Calculated properties

CuGd2KS4 [Cmcm] / r²SCAN+rVV10 / net magnetic moment μ: 0.0 μB per atom
Mn4LiAsTe3 [Pmmn] / r²SCAN+rVV10 / net magnetic moment μ: 0.0 μB per atom
RuMnLiBr6 [P-1] / r²SCAN+U+rVV10 / net magnetic moment μ: 0.0 μB per atom
Al2PdCl8 [P2_1/c] / r²SCAN+rVV10 / net magnetic moment μ: 0.0 μB per atom
TaAlSrO5 [C2/c] / HSE06 / net magnetic moment μ: 0.0 μB per atom
V4CrN5 [P-6m2] / PBE / net magnetic moment μ: 0.0 μB per atom
NiFe3N [Pm-3m] / PBE / net magnetic moment μ: 1.6 μB per atom [observed: saturation moment per atom = 1.43 μB (powder)]
Zr2VW3 [R-3m] / PBE / net magnetic moment μ: 0.0 μB per atom
TiRa2PoO6 [P4mm] / r²SCANh / net magnetic moment μ: 0.0 μB per atom
WSI [F-43m] / r²SCAN+rVV10 / net magnetic moment μ: 0.0 μB per atom
CrMgK2F6 [Cmmm] / r²SCAN+U / net magnetic moment μ: 0.0 μB per atom
FeMn2F6 [C2/m] / r²SCAN+U (remark: the magnetic order is undecided) / net magnetic moment μ: 0.0 μB per atom
Al2FeF9 [P-3m1] / r²SCAN+U / net magnetic moment μ: 0.0 μB per atom
AlNi2Si [Pmc2_1] / PBE / net magnetic moment μ: 0.0 μB per atom
Co4Fe13Li3 [I4/mcm] / r2SCAN / net magnetic moment μ: 2.1 μB per atom
Fe5LaAs3 [P2_1/m] / r2SCAN / net magnetic moment μ: 1.6 μB per atom
MgBiF7 [Imma] / r2SCAN / net magnetic moment μ: 0.0 μB per atom
CrAg2O4 [I-42d] / r²SCAN+U / net magnetic moment μ: 0.0 μB per atom
ScYLi3Si3 [P4/nmm] / PBE / net magnetic moment μ: 0.0 μB per atom
Co3Se2 [C2] / r2SCAN (remark: the magnetic order is undecided) / net magnetic moment μ: 0.4 μB per atom
Al2MoTi3 [I4/mmm] / r2SCAN / net magnetic moment μ: 0.0 μB per atom
Sn2SeCl2 [P-3m1] / r²SCAN+rVV10 / net magnetic moment μ: 0.0 μB per atom
ordered K1.5Na0.5P3 [F222] / r²SCAN+rVV10 / net magnetic moment μ: 0.0 μB per atom
NbCuK2S4 [Fddd] / r²SCANh / net magnetic moment μ: 0.0 μB per atom
ThPS [P4/nmm] / r2SCAN / net magnetic moment μ: 0.0 μB per atom
rock-salt LiH / PBE / net magnetic moment μ: 0.0 μB per atom
FrCuCl3 [C2221] / r²SCAN+rVV10 / net magnetic moment μ: 0.0 μB per atom
WSr2BaO6 [R3] / r2SCAN / net magnetic moment μ: 0.0 μB per atom
Be4CdS5 [I-4] / PBE / net magnetic moment μ: 0.0 μB per atom
Zr2Re3Ru [P63/mmc] / PBE / net magnetic moment μ: 0.0 μB per atom
Hf2N2Se [P-3m1] / PBE / net magnetic moment μ: 0.0 μB per atom
Fe3Ti [Fm-3m] / r2SCAN / net magnetic moment μ: 1.4 μB per atom